Computed values

rev-vdW-DF2 predicts that a two-dimensional structure of orthorhombic GeS (4 monolayers) has a CBM depth below vacuum of 3.8 eV. In experiments on GeS (Pnma), the electron affinity is 4.11 eV (photoemission ionisation energy minus band gap).
PBE predicts that the (010) surface of TaNb3O8 (Cmmm) (3.5 Å film) has a vacuum work function of 5.4 eV.
PBEsol gives the (001) surface of rock-salt SrS (Fm-3m) (17.7 Å film) a CBM depth below vacuum of 2.3 eV.
PBE predicts that N-site C (C_N) in rock-salt AlN (3.7% C substitution) (remark: doubtful: the moment doesn't fit the electron count, so bands are partly filled on this k-mesh) has a total magnetization of the cell of 0.784 μ_B and a largest local spin magnetic moment μ_spin of 0.154 μ_B.
PBEsol gives TiMo3 (Pm-3n) an electronic DOS in a window of about ±0.4 eV centered on the Fermi energy of 0.883 states/eV per atom.
MACE-MPA-0+D3(BJ) (machine-learned potential) predicts that the (11-20) surface of InGaAlAs3 (P3m1) (4.1 Å film) has a surface formation energy of 0.7 J/m².
WC gives a neutral Se vacancy defect (Vac_Se) in ordered Cd0.5Hg0.5S0.5Se0.5 (Pmm2) (relative to the pure elements, supercell of 32 atoms) (remark: doubtful: it includes the strain energy of another functional's geometry) a defect formation energy of 2.0 eV.
PBE+D3(BJ) predicts that Te-site P (P_Te) (next to 3 Sc) in ScSbSeTe2 (R3m) (1/14 substitution) has an energy of substitution of 1.3 eV.
PBE+D3(BJ) predicts that KAlTe2 (I4/mcm) has a cell volume per atom of 31 Å^3/atom.
PBE predicts that Ba-site La (La_Ba) in Ba2NbTiO6 (P4/mmm) (12.5% La substitution) has a cell length a of 4.075 Å, a c lattice constant of 8.145 Å, an average distance from the impurity site to the 12 nearest atoms of 2.827 Å and a per-atom volume change ΔV/V_0 of -0.487 %.
PBEsol gives C-site Cl (Cl_C) (site 1 of 3) in Hf6C5 (C2/m) (6.67% Cl substitution) a cell length a of 5.668 Å, a unit cell dimension b of 9.854 Å, a c lattice constant of 5.669 Å, an average distance from the impurity site to the 6 nearest atoms of 2.474 Å and a per-atom volume change ΔV/V_0 of 1.771 %.
PBE gives ordered K1.5Na0.5Te (P-4m2) a mean high-frequency relative permittivity of 3.694, a zero-frequency electronic refractive index (directional average) of 1.922 and a signed birefringence (n_ε − n_ω) of -0.003.
HSE06@PBE predicts that a two-dimensional structure of InGa5Se6 (Cm) (2 monolayers) (remark: doubtful) has a CBM depth below vacuum of 3.7 eV.
PET-OMat-S (machine-learned potential) gives Al2InB3Sb3As3 (Cm) a cell volume per atom of 22 Å^3/atom.
r2SCAN gives a two-dimensional structure of BiCrS2Br2 (Pmm2) (1-layer-thick film) (remark: doubtful) a CBM depth below vacuum of 6.5 eV.
PBE gives Al-site Sn (Sn_Al) (5-fold site) in andalusite (Al2SiO5) (1/8 substitution) (remark: doubtful) a total magnetization of the cell of 0.500 μ_B and a largest local spin magnetic moment μ_spin of 0.176 μ_B.
HSE06@PBE predicts that a film, in (100) orientation, of ordered Mg0.8Zn0.2O (parent-cubic {211} orientation, thickness of about 9 Å, with replacement of the outermost magnesium by tin) has a computed minimum direct energy gap of 2.569 eV.
r2SCAN predicts that GeC (Cm) has a computed largest E_g near the Fermi energy of 2.272 eV and a computed gap between the highest occupied and lowest unoccupied levels of 2.272 eV.
r²SCAN+rVV10 predicts that a two-dimensional structure of CeTe3 (Cmcm) (1-layer-thick film) has a net magnetic moment μ of 0.2 μB/atom.
PBE predicts that Ti-site W (W_Ti) in AlB2-type TiB2 (P6/mmm) (1/8 substitution) (remark: doubtful: it includes the strain energy of another functional's geometry) has an energy of substitution of 2.2 eV.
PBE+D3(BJ) predicts that a neutral O vacancy defect (Vac_O) (site 3 of 4) in Mg5Cd2O7 (C2/m) (relative to the pure elements, supercell of 42 atoms) (remark: doubtful: it includes the strain energy of another functional's geometry) has a defect formation energy of 5.4 eV.
PBEsol predicts that the (001) surface of LiAg2 (P2/m) (13.8 Å film) has an electronic DOS in a window of about ±0.2 eV centered on the Fermi energy of 0.298 states/eV per atom.
PBEsol predicts that the (0 1 0) surface of CdCrTe2 (R3m) (8.9-Å-thick slab) has an electronic DOS in a window of about ±0.2 eV centered on the Fermi energy of 0.306 states/eV per atom, a spin polarization near the Fermi level of 56.42 % and a largest local spin magnetic moment μ_spin of 3.254 μ_B.
rVV10 gives ordered GeS0.25Te0.5Se0.25 (Pm) a G_H of 12.84 GPa, an E_Hill of 33.19 GPa, a max. Γ phonon freq. (computed cell) of 274.8 1/cm and a Voigt-Reuss-Hill Poisson ratio ν_VRH of 0.292.
PBEsol gives B1 ZrN a cell length a of 4.555 Å, a mass density of 7.397 g/cm³, a ⟨d_NN⟩ of 2.277 Å and a shortest interatomic distance of 2.277 Å. In the lab, it shows a = 4.567 Å (NaCl type) and a density of 7.32 g/cm³ (theoretical density).
PBE gives Co-site Pt (Pt_Co) in B20 CoSi (P213) (1/16 substitution) a cell length a of 4.461 Å, an average distance from the impurity site to the 13 nearest atoms of 2.616 Å and a per-atom volume change ΔV/V_0 of 2.109 %.
LDA predicts that ordered Mg0.75Zn0.25O (I4/mmm) (remark: doubtful: it includes the strain energy of another functional's geometry) has a ΔH_f of -2.8 eV atom⁻¹.
PW91+U gives Mn-site Sb (Sb_Mn) (site 2 of 2) in Ca2Mn3O8 (C2/m) (1/6 substitution) a total magnetization of the cell of 16 μ_B and a largest local spin magnetic moment μ_spin of 3.482 μ_B.
MACE-MPA-0+D3(BJ) (machine-learned potential) predicts that a two-dimensional structure of ordered Sb2Se1.5Te1.5 (P-1) (2 monolayers) has a cleavage energy E_cl of 0.4 J/m².
r2SCAN predicts that the (1 0 0) surface of ferroelectric orthorhombic HfO2 (7.8-Å-thick slab) (remark: doubtful: a label or description may not fit the structure that was computed) has a CBM depth below vacuum of 3.0 eV. In experiments on HfO2 (phase not stated), the electron affinity is 2.7 eV.
PBEsol gives Pb6S5Se (P-3m1) a ΔH_f of -0.5 eV atom⁻¹.
r2SCAN gives Ga2BAl3N6 (P31m) an electron effective mass of 0.30 m0.